DFT results

Task: estimate the HISS result for BeZnSn2As4 (space group I-42m).
Answer: calculated smallest direct gap 1.244 eV

Q: What does DFT-r2SCAN give for Cd1 Te1 (space group Cmc2<sub>1</sub>)?
A: The volume is 35.3 Å³ per atom.
Experimentally, Cd1 Te1 (F-43m) has a volume of 34.01 Å³/atom (diffraction).

Task: estimate the DFT-PBEsol result for In3 Rh2 (space group P-3m1).
Answer: elastic constant C33 248.7 GPa, elastic constant C44 39.10 GPa, Poisson's ratio (Hill average) 0.337, longitudinal speed of sound in a polycrystal 4.502 km/s, transverse speed of sound in a polycrystal 2.231 km/s and elastic Debye temperature 280.1 K

Task: estimate the DFT-r2SCAN result for Au3 Ta4 Zn1 Zr4 (space group I4mm).
Answer: density of states within about 0.4 eV of the Fermi level 0.796 states/eV per atom